Calculated properties

When LiMnAs [P4/nmm] is calculated with LDA, the density of states within about 0.4 eV of the Fermi level is 0.252 states/eV per atom and the largest spin moment on one atom is 3.495 μB. Experiment gives it an ordered moment of 3.72 μB (for Mn, at 1.6 K, by neutron diffraction, on a powder).

When TaNbC2 [C2/m] is calculated with r2SCAN, the density of states within about 0.4 eV of the Fermi level is 0.332 states/eV per atom.

When Pt3NiGeSi3 [Pm, No. 6] is calculated with r2SCAN, the density of states within about 0.4 eV of the Fermi level is 0.277 states/eV per atom.

We ran r2SCAN on a zinc-for-copper substitution (site 2 of 3) in eta2-AlCu (20% Zn-doped) and found that its density of states within about 0.4 eV of the Fermi level is 0.211 states/eV per atom.